[r²SCAN] Mg6VFeO8 (P4/mmm), neutral O vacancy (next to 1 Fe, 4 Mg and 1 V), 32-atom cell (remark: doubtful: the run may have ended in a false, metastable or unconverged electronic or spin state): DOS within ~0.4 eV of EF = 0.233 states/eV per atom, spin polarization ratio near the Fermi energy = -11.02 %, total magnetization of the cell = 13.37 μ_B, largest local magnetic moment (spin contribution) = 3.520 μ_B
[AM05] tetragonal RuCoNiAl3 (P4mm), Pb_{Al} (next to 6 Al, 4 Co and 4 Ni), 1 of 12 replaced: DOS within ~0.4 eV of EF = 0.486 states/eV per atom, spin polarization ratio near the Fermi energy = 0.49 %, total magnetization of the cell = 0.437 μ_B, largest local magnetic moment (spin contribution) = 0.139 μ_B
[HSE] tetragonal Zr4PdAu (P4/mmm): DOS within ~0.4 eV of EF = 0.484 states/eV per atom
[HISS] tetragonal Hf4AlP (P4/mcc), Y_{Hf}, 1 of 16 replaced: DOS within ~0.4 eV of EF = 0.440 states/eV per atom
[r²SCAN] tetragonal ScTiCu4In2 (P4/mmm): DOS within ~0.4 eV of EF = 0.582 states/eV per atom
[vdW-DF3-opt2] Ba3LaSn2O9 (P-3m1), neutral La-on-Ba antisite (site 2 of 2), 30-atom cell: DOS within ~0.4 eV of EF = 0.606 states/eV per atom
[HISS] trigonal Ru3PtNi3Ge4 (P3m1): DOS within ~0.4 eV of EF = 0.470 states/eV per atom
[DFT-LDA] rhombohedral Nb7Ir6 (R-3m): DOS within ~0.4 eV of EF = 0.867 states/eV per atom
[HSE] orthorhombic Ru2CoAl3 (Fmmm), Ga_{Al} (next to 2 Co and 6 Ru), 1 of 12 replaced: DOS within ~0.4 eV of EF = 0.311 states/eV per atom
[GGA-PBEsol] cubic ScNbRuRh (F-43m), Sc_{Rh}^×, cell size N_atoms = 32: DOS within ~0.4 eV of EF = 0.841 states/eV per atom
[r2SCAN+rVV10] tetragonal ZnAl (P4/nmm), V_{Zn}^×, cell size N_atoms = 32 (remark: doubtful): DOS within ~0.4 eV of EF = 0.334 states/eV per atom
[GGA-PBEsol] triclinic CuWO4 (P-1) (remark: not the ground state): DOS within ~0.4 eV of EF = 0.209 states/eV per atom, spin polarization ratio near the Fermi energy = -23.93 %, largest local magnetic moment (spin contribution) = 0.607 μ_B; vs experimental value: ordered moment = 0.67 μB (for Cu)
[GGA-PBEsol] trigonal Pt2ZnGa2 (P-3m1), Ag_{Pt}, x_Ag = 5.56%: DOS within ~0.4 eV of EF = 0.314 states/eV per atom
[HSE] tetragonal SrMg4Ge3 (P4/mmm), V_{Ge}^× (5-fold site), cell size N_atoms = 32 (remark: doubtful: the average over energy may be far from the value at the Fermi level itself, and can even change the other way): DOS within ~0.4 eV of EF = 0.122 states/eV per atom
[HSE] tetragonal CaIrFeGe2 (I-4m2), Sc_{Ca}, 1 of 5 replaced: DOS within ~0.4 eV of EF = 0.331 states/eV per atom, spin polarization ratio near the Fermi energy = 25.80 %, total magnetization of the cell = 16.93 μ_B, largest local magnetic moment (spin contribution) = 3.273 μ_B
[vdW-DF3-opt2] cubic Cr23C6 (Fm-3m), Li_{Cr} (12-fold site), 1 of 23 replaced: DOS within ~0.4 eV of EF = 0.801 states/eV per atom